DFT results

1. HgTe, (110)-oriented slab, approximately 12 Å thick: PBE IP 4.79 eV
2. Ga2In2Se3Te, 2D sheet: PBEsol (remark: doubtful) IP 5.30 eV
3. WS2 [P6_3/mmc], 2D sheet, N = 2 layers: PBEsol IP 5.29 eV; vs measured: WS2 (R3m): ionisation energy = 5.74 eV (film, 1 layer)
4. TiZnAs2S8 [C2], 2D sheet, 1-layer: r2SCAN+D3(BJ) IP 6.21 eV
5. GeS, tellurium incorporated on the sulfur sublattice (TeS) in a sheet, substitution level 1/16: PBEsol IP 4.47 eV
6. BN, 2D sheet: PBE IP 5.80 eV
7. ZnTe, (10-10) film, about 7 Å thick: HSE06@PBE IP 5.65 eV
8. SnGeSe2 [Pmc2_1], 2D sheet, N = 2 layers: HSE06@PBE (remark: doubtful) IP 4.34 eV
9. MgO [Fm-3m], (110) slab, 10.5 Å thick film: PBE IP 4.66 eV; vs measured: MgO (Fm-3m): ionisation energy = 9.1 eV (UPS)
10. GaIn2As3 [P3m1], (11-20) slab, 4.3 Å thick film: HSE06 IP 5.57 eV
11. Cd2SSe [R3m], (11-20) slab, 6.3 Å thick film: HSE06@PBE IP 6.32 eV
12. Al2AsSb [P3m1], (11-20) slab, 4.2 Å thick film: PBEsol IP 5.32 eV